| Formula | Space group | System | experimental value | Theory | Remark | Result |
|---|---|---|---|---|---|---|
| SnAl2O5 | Cmcm | - | - | PBEsol | - | a 3.653 Å; unit-cell edge length b 9.623 Å; lattice parameter c 10.06 Å; ρ 4.745 g/cc; average nearest-neighbor distance ⟨d_NN⟩ 1.887 Å; shortest Sn nearest-neighbour distance 1.974 Å |
| AlCo | R-3m | AFM, alternating (0001) planes | - | PBE | - | average volume per atom 12.4 Å³/atom |
| NiIr2Mo2Si4 | P3m1 | - | - | MACE-MPA-0 (machine-learned potential) | without LO-TO splitting | top zone-centre optical mode 331 cm-1 |
| BeSiAs2 | R3m | - | - | PET-MAD-S 1.6 (machine-learned potential) | - | E_form -0.24 eV atom⁻¹ |
| ordered Cd0.25Mg0.75Se0.5Te0.5 | Pm | - | - | PET-OMAD-S (machine-learned potential) | - | compression modulus 41 GPa |
| NiAs-type MoN | P63/mmc | at 7.5 GPa | MoN (P63mc) at ambient pressure: volume 10.01 Å³/atom (diffraction) | optB86b-vdW | - | average volume per atom 9.8 Å³/atom |
| Ag3LiH4F8 | R-3m | - | - | PET-MAD-S 1.6 (machine-learned potential) | - | average volume per atom 12.4 Å³/atom |
| CoPtSi2 | Pm | at 12 GPa | - | LDA | - | theoretical bandgap 0.00 eV |